Simulation summary

[optB88-vdW] monoclinic HgLiCl3 (C2/m): mean electron mass = 0.47 m_e
[PET-MAD-S 1.6 (machine-learned potential)] TaIrSi (F-43m), -4.5% uniaxial strain along [111]: lowest optical phonon at the zone centre (negative if imaginary) = 202.7 cm⁻¹
[r²SCAN] monoclinic ordered TlCl0.4Br0.6 (C2/m): static permittivity = 18.2
[r²SCAN+D3(BJ)-ATM] rhombohedral TaBi2NaO6 (R3), -1.5% biaxial strain in the (10-10) plane: mean electronic relative permittivity = 5.114, long-wavelength refractive index (mean over directions) = 2.261
[ωB97X] rhombohedral PbCaSSe (R3m): computed band gap = 6.29 eV
[HSE06] orthorhombic AgNiY2 (Amm2): energy of formation = -0.32 eV/atom
[HSE06] trigonal GaB2NAs2 (P3m1), at 6 GPa: change in volume = -3.615 %
[OFR2] Ni3PtSi8 (Pm-3m): volume = 13.8 Å³/atom
[GGA-PBEsol] hexagonal AuAgCs2Te2 (P-6m2): elastic constant C44 = 11.74 GPa, Poisson's ratio (Hill average) = 0.280, longitudinal speed of sound in a polycrystal = 2.775 km/s, transverse speed of sound in a polycrystal = 1.534 km/s, elastic Debye temperature = 154.5 K
[HSE06] monoclinic Ca5Te3SSe (Cm): computed band gap = 2.30 eV
[DD-RSH-CAM] rhombohedral ordered Mg0.5Hg0.5O (R-3m): computed band gap = 4.23 eV
[r²SCAN] hexagonal Ru3Mo (P63/mmc): density = 11.86 g/cm³, mean distance to the nearest neighbour = 2.677 Å, lattice constant a = 5.462 Å, lattice constant c = 4.326 Å, mean distance from the Ru site to its 12 nearest neighbours = 2.704 Å
[HISS] cubic AlCoRuZr (F-43m): lowest optical phonon at the zone centre (negative if imaginary) = 253.6 cm⁻¹
[HSE06] monoclinic TaNb2 (C2/m), +1.5% uniaxial strain along [100]: density of states within about 0.2 eV of the Fermi level = 1.199 states/eV per atom, mean Fermi velocity = 5.379 10⁵ m/s
[LDA] trigonal VMoS2Se2 (P3m1): net moment = 0.09 μB/atom
[BLYP] rhombohedral ordered Si0.5Ge0.5 (R3), at 7.5 GPa: density of states within about 0.2 eV of the Fermi level = 0.130 states/eV per atom
[AM05] tetragonal AuNbTiTa (P4mm): density of states within about 0.2 eV of the Fermi level = 0.931 states/eV per atom, mean Fermi velocity = 3.482 10⁵ m/s
[r²SCAN] Y3Mg2In (P4/mmm): resistivity from phonons at 300 K (in the basal plane) = 36.89 μΩ cm, resistivity from phonons at 300 K (along c) = 52.26 μΩ cm, electron-phonon coupling constant λ = 0.335, electrons' mean free path at 300 K = 4.487 nm
[r²SCAN] Ga3AlSb3As (Cm): volume = 27.3 Å³/atom
[GGA-PBEsol] rock-salt LaP (Fm-3m): bulk modulus = 78 GPa; vs expt.: bulk modulus 67 GPa
[WC] rhombohedral ZrSrO3 (R-3c): volume = 13.8 Å³/atom; vs expt.: ZrSrO3 (Pnma): volume 13.79 Å³/atom (diffraction)
[GFN1-xTB (tight binding)] tetragonal ordered Sn0.125Si0.875 (P-4m2): volume = 23.0 Å³/atom
[PET-OMat-S (machine-learned potential)] antifluorite Mg2Si, +2% uniaxial strain along [111]: energy relative to the unstrained cell = 2.758 meV/atom, uniaxial stress, positive in tension = 1.964 GPa
[r²SCAN] rhombohedral Zn4CdSe4Te (R3m), +1.6% biaxial strain in the (11-20) plane: strain normal to the (11-20) plane = -1.170 %